We ran GGA-PBE on KNi2P4 (#70) and found that its ΔEf is -0.40 eV atom⁻¹.
When Al2GaP3 (Cm) is calculated with GGA-PBE, the ΔEf is -0.56 eV atom⁻¹.
We ran GGA-PBE on ZnMn2Te3 (P-3m1) and found that its ΔEf is -0.14 eV atom⁻¹.
When Cd5HgS2Se4 (#156) is calculated with r²SCAN+D3(BJ) (remark: doubtful: it includes the strain energy of another functional's geometry), the ΔEf is -0.66 eV atom⁻¹.
When Sc2AlN3 (C2/m) is calculated with LDA (remark: doubtful: it includes the strain energy of another functional's geometry), the ΔEf is -2.05 eV atom⁻¹.
We ran PBE+D3(BJ) on ordered Sb2Se0.5Te2.5 (#8) and found that its ΔEf is -0.10 eV atom⁻¹.
We ran GGA-PBEsol on ZnGeN2 (#156) and found that its ΔEf is -0.11 eV atom⁻¹.
We ran r²SCAN+D3(BJ) on a 2D sheet of Bi2InSbSe6 (remark: doubtful: it includes the strain energy of another functional's geometry) and found that its ΔEf is -0.40 eV atom⁻¹.
We ran PBE+D3 on CdCl2 (#115) (remark: doubtful: it includes the strain energy of another functional's geometry) and found that its ΔEf is -1.11 eV atom⁻¹. As measured, CdCl2 (trigonal, R-3m) has a formation enthalpy of -392 kJ/mol, or -1.35 eV/atom.
When ordered HfS0.5Se1.5 (#164) (P-3m1-ordered, unlike-pair fraction 12%) is calculated with GGA-PBEsol (remark: doubtful: it includes the strain energy of another functional's geometry), the ΔEf is -1.46 eV atom⁻¹.
We ran LDA on Ge2SbGaTe5 (#156) and found that its ΔEf is -0.14 eV atom⁻¹.
When InGaAlN3 (P3m1) is calculated with GGA-PBE (remark: doubtful: it includes the strain energy of another functional's geometry), the ΔEf is -0.44 eV atom⁻¹.
When TaCo2Al (#123) is calculated with AM05, the ΔEf is -0.42 eV atom⁻¹.
When ordered Ga0.5Al0.5Sb (#160) is calculated with LDA (remark: doubtful: it includes the strain energy of another functional's geometry), the ΔEf is -0.13 eV atom⁻¹.
We ran SCAN on Zr2VCN2 (#164) (remark: doubtful: it includes the strain energy of another functional's geometry) and found that its ΔEf is -1.34 eV atom⁻¹.
We ran PW91 on ordered Hf0.5Zr0.5Se2 (#115) and found that its ΔEf is -1.08 eV atom⁻¹.
When MoSeTe (#156) is calculated with rev-vdW-DF2, the ΔEf is -0.27 eV atom⁻¹.
We ran PET-OMAD-S (machine-learned potential) on Ti2N (#166) and found that its ΔEf is -1.46 eV atom⁻¹. In the lab, Ti2N (P42/mnm) shows a formation enthalpy of -397.4 kJ/mol (handbook value quoted as experimental).
We ran PET-OMat-S (machine-learned potential) on NbSnSe3Te (#156) (remark: doubtful: it includes the strain energy of another functional's geometry) and found that its ΔEf is -0.34 eV atom⁻¹.
When InGaNBi (#156) is calculated with GGA-PBE (remark: doubtful: it includes the strain energy of another functional's geometry), the ΔEf is 0.20 eV atom⁻¹.
We ran GGA-PBEsol on Ti4O7Te (#25) and found that its ΔEf is -2.77 eV atom⁻¹.
When ZrSi7C8 (#156) is calculated with LDA, the ΔEf is -0.16 eV atom⁻¹.
When rocksalt CsH is calculated with PBE+D3(BJ), the ΔEf is -0.23 eV atom⁻¹. In experiments on CsH (Fm-3m), the formation enthalpy is -49.9 kJ/mol (NaCl type, 298 K).
When orthorhombic MgSiN2 (Pna21) is calculated with PBE+D3(BJ), the ΔEf is -1.44 eV atom⁻¹.
We ran rev-vdW-DF2 on AlB5As6 (#6) and found that its ΔEf is 0.04 eV atom⁻¹.
We ran GGA-PBE on 4H-ZnS (#186) and found that its ΔEf is -0.82 eV atom⁻¹. In experiments on ZnS (phase not stated), the formation enthalpy is -205.6 kJ/mol (298 K).
We ran vdW-DF-C09 on ordered InTe0.5Se0.5 (#186) and found that its ΔEf is -0.38 eV atom⁻¹.
When Rb2AuMnCl6 (#164) is calculated with r²SCAN (remark: doubtful: it includes the strain energy of another functional's geometry), the ΔEf is -1.46 eV atom⁻¹.
When Ca2MgF6 (#71) is calculated with PBE+D3(BJ), the ΔEf is -3.89 eV atom⁻¹.
We ran LDA on CuGaO2 (P4mm) and found that its ΔEf is -1.05 eV atom⁻¹.
We ran GGA-PBEsol on MoHfCN (#119) and found that its ΔEf is -0.84 eV atom⁻¹.
We ran GGA-PBE on ordered Ga0.5Al0.5P0.5Sb0.5 (#24) and found that its ΔEf is -0.27 eV atom⁻¹.